TlF (P4/nmm): calculated and measured properties

### Volume
| source | value | notes |
|---|---|---|
| rVV10 | 21.5 Å³/atom | calculated |
| r2SCAN+rVV10 | 20.34 Å³/atom | calculated |
| r2SCAN+rVV10+SOC | 20.18 Å³/atom | calculated |
| vdW-DF-cx | 20.93 Å³/atom | calculated |
| LDA | 18.79 Å³/atom | calculated |
| vdW-DF3-opt2 | 21.3 Å³/atom | calculated |
| measured | 21.91 Å³/atom | diffraction |

### Lattice constant a
| source | value | notes |
|---|---|---|
| r2SCAN+rVV10 | 3.643 Å | calculated |
| measured | 3.783 Å | diffraction |

### Lattice constant c
| source | value | notes |
|---|---|---|
| r2SCAN+rVV10 | 6.131 Å | calculated |
| measured | 6.123 Å | diffraction |